First-principles data

When a nanosheet of GST124 (-2% biaxial strain in its plane) is calculated with HSE06 hybrid DFT, the computed smallest valence-to-conduction band gap at the same k-point is 0.797 eV.
In experiments on unstrained SiC (3C, F-43m), the smallest direct gap is 6.0 eV (298 K). We ran GW (G0W0@PBE) on 4H-silicon carbide (+1.5% biaxial strain in the (0001) plane) and found that its computed smallest valence-to-conduction band gap at the same k-point is 4.295 eV.
We ran DFT (PBE) on 1T-hafnium disulfide (space group P-3m1) (-1.5% biaxial strain in the (0001) plane) and found that its computed smallest valence-to-conduction band gap at the same k-point is 1.699 eV.
We ran PBE0 on tetragonal BAl2Sb3 (space group I-4m2) and found that its computed smallest valence-to-conduction band gap at the same k-point is 1.489 eV.
When a sheet of Bi4S3Te3 is calculated with DFT (PBEsol), the computed smallest valence-to-conduction band gap at the same k-point is 0.707 eV.
We ran DFT-LDA on trigonal Al3NP2 (space group P3m1) (remark: doubtful: the gap is so narrow that the bands may be crossed or inverted) and found that its computed smallest valence-to-conduction band gap at the same k-point is 0.069 eV.
When trigonal ordered InSe0.5S0.5 (space group P-3m1) is calculated with PBE+D3(BJ), the computed smallest valence-to-conduction band gap at the same k-point is 0.585 eV.
We ran HSE06 hybrid DFT on orthorhombic TiSi2O6 (space group C222) (at 12 GPa) and found that its computed smallest valence-to-conduction band gap at the same k-point is 6.241 eV.
We ran HSE06 hybrid DFT on Ge2SiN4 (space group Imma) and found that its computed smallest valence-to-conduction band gap at the same k-point is 3.677 eV.
We ran mBJ on trigonal ordered AlAs0.5Sb0.5 (space group P3m1) (+2% biaxial strain in the (0001) plane, other dimensions held) and found that its computed smallest valence-to-conduction band gap at the same k-point is 0.829 eV.
When Mg2SSe (space group P-4m2) is calculated with DFT (PBEsol), the computed smallest valence-to-conduction band gap at the same k-point is 2.809 eV.
We ran GW (G0W0@PBE) on tetragonal ordered AlP0.8As0.2 (space group I-4) (-3% biaxial strain in the (001) plane) and found that its computed smallest valence-to-conduction band gap at the same k-point is 2.336 eV.
We ran HSE06 hybrid DFT on Mo2SeTe3 (space group P3m1) and found that its computed smallest valence-to-conduction band gap at the same k-point is 1.244 eV.
We ran DFT (PBEsol) on rhombohedral octalithium stannate (space group R-3) (at 9 GPa) and found that its computed smallest valence-to-conduction band gap at the same k-point is 4.625 eV.
When monoclinic ZrPtS4 (space group P2/m) (-4.5% biaxial strain in the (100) plane, other dimensions held) is calculated with PBE0@PBE, the computed smallest valence-to-conduction band gap at the same k-point is 2.007 eV.
When hexagonal AlBN2 (space group P-6m2) is calculated with SCAN, the computed smallest valence-to-conduction band gap at the same k-point is 2.824 eV.
When orthorhombic HfTiSi2O8 (space group Immm) is calculated with HSE03, the computed smallest valence-to-conduction band gap at the same k-point is 2.703 eV.
In experiments on unstrained MgO (Fm-3m), the band gap is 7.8 eV (direct). When MgO (space group Fm-3m) (+0.8% biaxial strain in the (001) plane) is calculated with GW (G0W0@PBE), the computed smallest valence-to-conduction band gap at the same k-point is 7.073 eV.
We ran DFT (PBEsol) on hexagonal lithium phosphide (space group P6_3/mmc) (+1% biaxial strain in the (11-20) plane) and found that its computed smallest valence-to-conduction band gap at the same k-point is 2.055 eV.
As measured, unstrained Ta2O5 (Amm2) has a band gap of 4.0 eV (powder, diffuse reflectance). When orthorhombic tantalum pentoxide (space group Pmmn) (+2.25% biaxial strain in the (001) plane) is calculated with DFT-LDA, the computed smallest valence-to-conduction band gap at the same k-point is 2.623 eV.
We ran HSE06 hybrid DFT on trigonal ordered Ga0.5Sc0.5N (space group P3m1) and found that its computed smallest valence-to-conduction band gap at the same k-point is 3.297 eV.
When Ba2LaNbO6 (space group C2/m) is calculated with HSE06 hybrid DFT, the computed smallest valence-to-conduction band gap at the same k-point is 4.748 eV.
We ran GW (G0W0@PBE) on cubic Sr2HfPbO6 (space group Fm-3m) and found that its computed smallest valence-to-conduction band gap at the same k-point is 3.326 eV.
When rhombohedral ordered Ge0.5Si2.5N4 (space group R-3m) (+0.8% biaxial strain in the (0001) plane) is calculated with HSE06@PBE, the computed smallest valence-to-conduction band gap at the same k-point is 3.516 eV.
We ran GW (G0W0@PBE) on MgPbSSe (space group P3m1) (on the lattice of MgCdSSe) and found that its computed smallest valence-to-conduction band gap at the same k-point is 1.987 eV.
When Sc5Al3N8 (space group R-3m) (at 8 GPa) is calculated with DFT (PBEsol), the computed smallest valence-to-conduction band gap at the same k-point is 1.396 eV.
We ran DFT (PBE) on monoclinic ordered Ge0.5Si0.5O2 (space group C2/m) (at 3 GPa) and found that its computed smallest valence-to-conduction band gap at the same k-point is 3.147 eV.
We ran HSE06 hybrid DFT on layered LiCoO2 (space group R-3m) and found that its computed smallest valence-to-conduction band gap at the same k-point is 4.113 eV.
We ran PBE0 on Pb2TiSnO6 (space group P4/mmm) and found that its computed smallest valence-to-conduction band gap at the same k-point is 3.769 eV.
When Sn3Ge4Te7 (space group C2/m) (+3% biaxial strain in the (010) plane, other dimensions held) is calculated with revTPSS (remark: doubtful: the gap is so narrow that the bands may be crossed or inverted), the computed smallest valence-to-conduction band gap at the same k-point is 0.268 eV.
We ran HSE06 hybrid DFT on orthorhombic Ba2TiSnO6 (space group Pmm2) and found that its computed smallest valence-to-conduction band gap at the same k-point is 3.699 eV.
When tetragonal HfSnO4 (space group I4_1md) (at 15 GPa) is calculated with HSE06@PBE, the computed smallest valence-to-conduction band gap at the same k-point is 4.688 eV.